Task: estimate the r²SCAN+D3 result for Ca4LaO10B3 [Cm, monoclinic].
Answer: aggregate shear modulus 41.4 GPa, effective isotropic Young modulus Y 110 GPa, Poisson's ratio (polycrystalline average) 0.326, elastic stiffness constant C11 161 GPa, elastic stiffness constant C12 71.4 GPa and elastic stiffness constant C13 87.5 GPa

Q: What does vdW-DF3-opt2 give for alpha-MoSi2?
A: The aggregate shear modulus is 182 GPa, the effective isotropic Young modulus Y is 422 GPa, the Poisson's ratio (polycrystalline average) is 0.161, the elastic stiffness constant C11 is 398 GPa, the elastic stiffness constant C12 is 112 GPa and the elastic stiffness constant C13 is 88.4 GPa.
In experiments on it, the shear modulus is 164.8 GPa (tetragonal, sample density 5.991 g/cm3, about 96% dense), the Young's modulus is 421.69 GPa (293 K), the Poisson's ratio is 0.165 (tetragonal, about 95% dense, 5.991 g/cc), the C11 is 417 GPa, the C12 is 104.2 GPa and the C13 is 87.5 GPa (C11b, single crystal, 0 K values).

Q: What does r²SCAN+U give for FeGeO6H6 [P1, triclinic]?
A: The aggregate shear modulus is 51.7 GPa, the effective isotropic Young modulus Y is 129 GPa and the Poisson's ratio (polycrystalline average) is 0.242.

Task: estimate the PBE+D3 result for B1 NbC.
Answer: aggregate shear modulus 218 GPa, effective isotropic Young modulus Y 532 GPa, Poisson's ratio (polycrystalline average) 0.221, elastic stiffness constant C11 718 GPa, elastic stiffness constant C12 118 GPa and elastic stiffness constant C13 118 GPa
Measurements on it find a shear modulus of 188 GPa (B1, 300 K), a Young's modulus of 580 GPa, a Poisson's ratio of 0.22 (experiment of Brown et al. 1966), a C11 of 620 GPa (rock salt, single crystal) and a C12 of 200 GPa (rock salt, single crystal).

Task: estimate the OFR2 result for AgYbGe [P-62m, hexagonal].
Answer: aggregate shear modulus 37.3 GPa, effective isotropic Young modulus Y 97.1 GPa, Poisson's ratio (polycrystalline average) 0.301, elastic stiffness constant C11 120 GPa, elastic stiffness constant C12 53.1 GPa and elastic stiffness constant C13 68.1 GPa
Measurements on AgYbGe (P-62m) find a C11 of 61.8 GPa (ZrNiAl type, single crystal, 4.2 K, ultrasonic phase comparison).

Q: What does PBE+D3 give for hausmannite (Mn3O4) (remark: D3 may have made this false)?
A: The aggregate shear modulus is 41.2 GPa, the effective isotropic Young modulus Y is 112 GPa, the Poisson's ratio (polycrystalline average) is 0.354, the elastic stiffness constant C11 is 238 GPa, the elastic stiffness constant C12 is 90.5 GPa and the elastic stiffness constant C13 is 94.9 GPa.

Task: estimate the LAK result for β-HfB2O5.
Answer: aggregate shear modulus 147 GPa, effective isotropic Young modulus Y 365 GPa, Poisson's ratio (polycrystalline average) 0.246, elastic stiffness constant C11 422 GPa, elastic stiffness constant C12 144 GPa and elastic stiffness constant C13 109 GPa

Task: estimate the AM05 result for skutterudite CoAs3.
Answer: aggregate shear modulus 92.2 GPa, effective isotropic Young modulus Y 223 GPa, Poisson's ratio (polycrystalline average) 0.212, elastic stiffness constant C11 272 GPa, elastic stiffness constant C12 58.2 GPa and elastic stiffness constant C13 58.2 GPa

Task: estimate the r²SCAN0 result for monoclinic ZrO2 [P21/c].
Answer: aggregate shear modulus 98.4 GPa, effective isotropic Young modulus Y 254 GPa, Poisson's ratio (polycrystalline average) 0.291, elastic stiffness constant C11 344 GPa, elastic stiffness constant C12 190 GPa and elastic stiffness constant C13 92.3 GPa
Measurements on it find a shear modulus of 97 GPa (monoclinic, polycrystal, extrapolated to zero porosity), a Young's modulus of 241 GPa (monoclinic) and a Poisson's ratio of 0.3 (monoclinic, ceramic).

Task: estimate the revPBE result for AlO2H [Pmn2_1, orthorhombic].
Answer: aggregate shear modulus 117 GPa, effective isotropic Young modulus Y 271 GPa, Poisson's ratio (polycrystalline average) 0.156, elastic stiffness constant C11 380 GPa, elastic stiffness constant C12 61.5 GPa and elastic stiffness constant C13 97.1 GPa
When it is measured, the shear modulus is 145.2 GPa (single crystal, Brillouin scattering).

Q: What does DFT (PBE) give for Rh?
A: The aggregate shear modulus is 153 GPa, the effective isotropic Young modulus Y is 383 GPa, the Poisson's ratio (polycrystalline average) is 0.254, the elastic stiffness constant C11 is 412 GPa, the elastic stiffness constant C12 is 182 GPa and the elastic stiffness constant C13 is 182 GPa.
Experiment gives it a shear modulus of 147 GPa (fcc, 298 K, annealed), a Young's modulus of 370 GPa, a Poisson's ratio of 0.27, a C11 of 413 GPa (fcc, 300 K) and a C12 of 193.5 GPa (single crystal, 300 K).

Task: estimate the r²SCAN0 result for sinoite (Si2ON2).
Answer: aggregate shear modulus 107 GPa, effective isotropic Young modulus Y 257 GPa, Poisson's ratio (polycrystalline average) 0.206, elastic stiffness constant C11 346 GPa, elastic stiffness constant C12 88.5 GPa and elastic stiffness constant C13 57.5 GPa
Experimentally, it has a shear modulus of 92 GPa (ceramic, hot-pressed), a Young's modulus of 220 GPa (ceramic, hot-pressed) and a Poisson's ratio of 0.2 (ceramic, hot pressed with 5 wt% MgO, 99% dense).